Simulation summary

compound, space group, system, experimental value, theory, remark, V/N [Å³ per atom]
smithsonite (ZnCO3), R-3c, at 4.5 GPa, ZnCO3 (R-3c) at ambient pressure: volume = 9.39 Å³/atom (diffraction), PET-MAD-S 1.6 (machine-learned potential), -, 9
ordered In0.75Al0.25As, "Pmm2, no. 25", -, -, HISS, -, 26
LaSe2, "C2/m, no. 12", -, -, DFT (LDA), -, 28
AsOCl, "P4/nmm, no. 129", -, -, rev-vdW-DF2, -, 16
ordered BeSiP0.5As1.5, "C2, no. 5", -, -, DFT-PBEsol, -, 18
MgZnSeTe, Cc, -, -, DFT-r2SCAN, -, 28
Y2NiGa, "P4/mmm, no. 123", -, -, rMS-RPBEl, -, 21
Ba3SiO5, "P-43m, no. 215", -, Ba3SiO5 (I4/mcm): volume = 16.62 Å³/atom (diffraction), DFT (LDA), -, 17
ScSH, "P-6m2, no. 187", -, -, DFT-r2SCAN, -, 13
NiCoS2, P-4m2, +0.5% uniaxial strain along [100], -, rVV10, -, 17
Sr4MgTe5, "R-3m, no. 166", -, -, DFT-r2SCAN, -, 35
1T-NbTe2, -, under 0.5 GPa, NbTe2 (C2/m) at ambient pressure: volume = 26.20 Å³/atom (diffraction), optB86b-vdW, -, 26
ScBr2I, "C2/m, no. 12", under 2 GPa, -, r2SCAN+D3(BJ), -, 30
ordered Hg0.75Zn0.25Se, "I-42m, no. 121", -, -, MACE-MPA-0 (machine-learned potential), -, 29
CrRu2, I4/mmm, -, -, DFT-HSE06, -, 13
VCrIr3Mn3, "P-6m2, no. 187", -, -, HISS, "doubtful: a missing or small moment may come from starting with too little spin, or none", 12